Calculated properties

HSE06 hybrid DFT gives Ag2Sn3 [P-3m1] a computed Eg of 0.00 eV.
HSE06 hybrid DFT gives Be4TeO7 [F-43m] a computed Eg of 3.51 eV.
DSH predicts that rhombohedral HfS6SnZr [R3] has a computed Eg of 1.55 eV.
HSE06 hybrid DFT gives BaSiO3 [R-3m] (+2.4% biaxial strain in the (11-20) plane) a computed Eg of 4.94 eV.
HSE06 hybrid DFT gives trigonal ordered InP0.25Sb0.75 [P3m1] (in the In4AsSb3 lattice) a computed Eg of 0.00 eV.
In experiments on unstrained MoO4Zn (wolframite, P2/c), the band gap is 3.22 eV. HSE06 hybrid DFT gives monoclinic MoO4Zn [P21/c] (-1.5% biaxial strain in (001), no Poisson relaxation) a computed Eg of 5.80 eV.
rSCAN gives CdCN2 [R-3m] a computed Eg of 2.75 eV.
DFT-LDA predicts that rhombohedral Cl6Cu2Ti [R3] has a computed Eg of 0.89 eV.
PBEsol0 gives tetragonal ordered Mg0.5Cd0.5Te [P-4m2] (biaxially strained by +1.5% in the (001) plane) a computed Eg of 2.73 eV.
r2SCAN meta-GGA gives tetragonal Ga3MoNbTi3 [P4mm] a computed Eg of 0.00 eV.
revM06 predicts that GeSi4C4Sn [I-4] (+1.5% uniaxial strain along [001]) has a computed Eg of 3.13 eV.
r2SCAN meta-GGA gives tetragonal AlLaZn3 [I4mm] a computed Eg of 0.00 eV.
PBEsol+SOC predicts that hexagonal CN4Ti2V3 [P-6m2] (in the Ti2Nb3CN4 lattice) has a computed Eg of 0.00 eV.
GW (G₀W₀@HSE06) gives monoclinic AuBr4K5 [C2/m] a computed Eg of 5.81 eV.
HSE06 hybrid DFT gives monoclinic ordered CaSn0.5Ge0.5S2 [P2/m] (in the Ca2SnGeSe4 lattice) a computed Eg of 1.91 eV.
Experiment gives AgAlO2 (R-3m) a band gap of 3.2 eV (3-layer polytype, powder, diffuse reflectance). GW (G₀W₀@HSE06) gives delafossite AgAlO2 [R-3m] a computed Eg of 3.27 eV.
As measured, GaAs0.5Sb0.5 (alloy, F-43m) has a band gap of 0.81 eV. rMS-RPBEl predicts that tetragonal ordered GaAs0.5Sb0.5 [P4/nmm] has a computed Eg of 0.00 eV.
WC predicts that MgCd2SSe2 [P3m1] has a computed Eg of 0.16 eV.
r2SCAN+D3(BJ) gives Sr2AuO2Cl [R-3m] a computed Eg of 2.96 eV.
HSE06+D3 gives ZrTeHI [R3m] a computed Eg of 1.87 eV.
HSE06 hybrid DFT predicts that rhombohedral C4TaTi7 [R3m] has a computed Eg of 0.00 eV.
r2SCAN+SOC predicts that monoclinic ClHfS2Tl [P21/m] has a computed Eg of 1.71 eV.
optB88-vdW gives orthorhombic ordered MoSi0.5Ge0.5 [Amm2] a computed Eg of 0.00 eV.
DFT-LDA gives monoclinic C3SSe2Y6 [C2/m] (biaxially strained by +1% in the (001) plane) a computed Eg of 0.00 eV.
TPSS gives orthorhombic CaH4Pt [Immm] a computed Eg of 1.25 eV.
r2SCANh gives Sr2AsCl [R-3m] (+3% biaxial strain in the (0001) plane, other dimensions held) a computed Eg of 2.19 eV.
AM05 predicts that monoclinic NOY2 [C2/m] has a computed Eg of 0.00 eV.
LAK predicts that tetragonal ordered BeSn0.5Ge0.5P2 [I-4] has a computed Eg of 1.52 eV.
HSE06 hybrid DFT gives monoclinic ordered Ga0.25Sc0.5Al0.25N [Cm] a computed Eg of 2.16 eV.
r2SCAN meta-GGA gives monoclinic F8MgY2 [C2/m] a computed Eg of 8.19 eV.
DD-r2SCANH gives Sr2PbO4-type Cd2O4Sn (biaxially strained by +1.2% in the (100) plane) a computed Eg of 2.80 eV.
DFT-LDA gives tetragonal GaMnSn [I4mm] (remark: not the ground state; doubtful: so small a gap may close between the k-points) a computed Eg of 0.07 eV.